DFT results

| Crystal | Symmetry | System | experiment | Method | Result |
|---|---|---|---|---|---|
| B1 RbCl | - | structure from r2SCAN with the rVV10 vdW correction | band gap 8.2 eV (rocksalt, 80 K, direct, Γ15(3/2)-Γ1 interband threshold, optical absorption) | G0W0 from PBE | calculated E_g 8.00 eV |
| pyrite-type SiAs2 | Pa-3 | - | a = 6.023 Å (diffraction) | B3LYP | lattice constant a 6.149 angstrom |
| cubic BaTiO3 | Pm-3m, no. 221 | - | BaTiO3 (P4mm): formation enthalpy -1647 kJ/mol (298 K) | BEEF-vdW, with its ensemble's spread | enthalpy of formation -3.14 eV per atom |
| B2 Bi2 O7 Zn1 | Pba2, no. 32 | - | - | PBE+D3 | high-frequency dielectric constant ε_∞ 4.64 |